Computed values

O3-NaScO2 by HSE03 → theoretical E_g 5.6 eV
CsCl (Pm-3m), -3% biaxial strain in the (110) plane by HSE06@PBE → theoretical E_g 6.4 eV; vs expt.: unstrained CsCl (Pm-3m): band gap 8.3 eV
NaKCl2 (R-3m) by PBE+D3(BJ) → enthalpy of formation -2.1 eV/atom
Cd2Zn2Se2TeS (P3) by AM05 → CBM effective mass 0.10 m_e
MnCoNi6 intermetallic (P4/mmm) by DFT (PBEsol) → unit-cell parameter a 3.486 Å, length of lattice vector c 7.003 Å, D_calc 9.095 g/cc, average nearest-neighbor distance 2.448 Å, minimum first-shell distance around Co 2.443 Å, maximum first-shell bond length around cobalt 2.465 Å
ilmenite CoTiO3, +3% biaxial strain in the (10-10) plane by rigid-ion Morse (force field) → E_strained − E_unstrained 15.25 meV/atom, average in-plane normal stress (+ tensile, − compressive) 7.048 GPa
rock salt AgF by PET-MAD-S 1.6 (machine-learned potential) → cell volume per atom 15 A^3/atom; vs expt.: volume 14.89 Å³/atom (diffraction)
Pb2SbBr (P3m1), +1.5% biaxial strain in the (0001) plane, other dimensions held by DFT (PBE) → harmonic mean of the directional hole effective masses 1.363 m_e, E_strained − E_unstrained 2.668 meV/atom, average in-plane normal stress (+ tensile, − compressive) 0.743 GPa
alpha-Si3N4 (P31c), -2.4% biaxial strain in the (0001) plane by SevenNet-0+D3(BJ) (machine-learned potential) → cell volume per atom 10 A^3/atom; vs expt.: unstrained Si3N4 (P31c): volume 10.49 Å³/atom (diffraction)
ferroelectric LiNbO3 (R3c) by DFT (PBEsol) → harmonic mean of the directional hole effective masses 1.838 m_e
Pb2BiNbO6 (lead bismuth niobium oxide) (P4/mmm) by DFT (PBEsol) → D_calc 9.050 g/cc, average nearest-neighbor distance 2.218 Å, unit-cell parameter a 4.211 Å, length of lattice vector c 8.405 Å, mean bond length between the Nb site and its 2 nearest neighbours 1.913 Å
ordered Si0.5Ge0.25Sn0.25 (P3m1), -1.5% biaxial strain in the (0001) plane by PET-OMAD-S (machine-learned potential) (remark: without LO-TO splitting) → highest optical phonon frequency at Γ 382 cm^-1